When MgCuSiO4 in Imma is calculated with r²SCAN, the largest spin moment on one atom is 0.655 μB.
We ran LDA on a neutral Sc vacancy defect (VSc) in RbScTe2 (rubidium scandium telluride) in P6_3/mmc (32-atom cell) and found that its largest spin moment on one atom is 0.075 μB.
We ran HLE16 on a neutral In vacancy (site 2 of 4) in In4Ga3P6As in Imm2 (28-atom cell) and found that its largest spin moment on one atom is 0.364 μB.
When a (0001) film of Li2NiO2 (about 10 Å thick) is calculated with HSE12, the largest spin moment on one atom is 1.710 μB.
When Sr2ScRuO6 (P21/c) is measured, the ordered moment is 1.97 μB (for Ru, 3 K, neutron powder diffraction). When Sr2ScRuO6 in C2/m is calculated with r²SCAN (remark: not the ground state), the largest spin moment on one atom is 1.766 μB.
When the Ba2Mn3As2O2(100) surface in I4/mmm (3.9 Å film) is calculated with HSE03 (remark: not the ground state), the largest spin moment on one atom is 4.465 μB.
When the EuHBr(100) surface in P4/nmm (4.1 Å film) is calculated with r²SCAN, the largest spin moment on one atom is 6.579 μB.
We ran SCAN+rVV10 on NiC2O4 in P21/c (remark: not the ground state) and found that its largest spin moment on one atom is 1.727 μB.
When a sheet of ZnMoF6 in C2/m (1 layer) is calculated with r2SCAN+rVV10, the largest spin moment on one atom is 1.259 μB.
When the Cs2RhF4Cl2(100) surface in I4/mmm (10.4 Å film) is calculated with HSE06, the largest spin moment on one atom is 0.695 μB.
We ran r2SCAN+rVV10 on the (111) facet of Rb2RuI6 (rubidium ruthenium iodide) in Fm-3m (6.4 Å film) and found that its largest spin moment on one atom is 1.527 μB.
We ran HSE03 on an atomically thin sheet of AgCrP2S6 in P2/c (2 layers) (remark: not the ground state) and found that its largest spin moment on one atom is 2.976 μB.
We ran PBEsol+U on the (001) facet of AmI2 (americium iodide) in P2_1/c (15.2 Å film) and found that its largest spin moment on one atom is 6.705 μB.
When the PbFCl-type NdSF(100) surface (3.9 Å film) is calculated with PBEsol, the largest spin moment on one atom is 2.941 μB.
When the HNiOCl(11-20) surface in P6_3mc (6.6 Å film) is calculated with HISS, the largest spin moment on one atom is 1.751 μB.
We ran HISS on a neutral H interstitial in Fr2PdH6 in Fm-3m (36-atom cell) (remark: doubtful: differences from other cells or methods may come from unequal k-meshes, smearings or other settings) and found that its largest spin moment on one atom is 0.893 μB.
We ran PBEsol on a (001) thin film of VSiO3 (about 10 Å thick (on the ordered crystal's own axes), with S for the outermost O) and found that its largest spin moment on one atom is 2.291 μB.
We ran r²SCAN on the (100) facet of Rh2Pd13 intermetallic in P-1 (9.0 Å film) (remark: doubtful) and found that its largest spin moment on one atom is 1.480 μB.
When the (001) facet of Fe3N2 (iron nitride) in Pnma (5.5 Å film) is calculated with HISS (remark: doubtful: the cells may be in different spin or electronic states, so their differences needn't come from the stated change), the largest spin moment on one atom is 3.422 μB.
We ran HSE06 on Mo substituting for Si in MgCu2SiS4 in Pmn21 (1 in 4) (remark: doubtful: two programs disagree under PBEsol) and found that its largest spin moment on one atom is 1.339 μB.
When a Hf atom occupying an Al lattice site (HfAl) in monoclinic AlNbO4 (1 in 6) is calculated with r²SCAN (remark: doubtful), the largest spin moment on one atom is 0.318 μB.
When SrNi2F6 (strontium nickel fluoride) in C2/m is calculated with HSE06, the largest spin moment on one atom is 1.788 μB and the median energy of the optical transitions is 17.69 eV.
When the (10-10) facet of MnCu4In intermetallic in P6_3mc (8.4 Å film) is calculated with PBEsol (remark: doubtful: the result may have an error that comes from the set-up or the analysis), the largest spin moment on one atom is 3.954 μB.
We ran r2SCAN+rVV10 on a Re atom occupying a Ni lattice site (ReNi) in wolframite-type NiMoO4 in P2/c (1 in 4) (remark: not the ground state; doubtful: the result may have an error that comes from the set-up or the analysis) and found that its largest spin moment on one atom is 1.589 μB.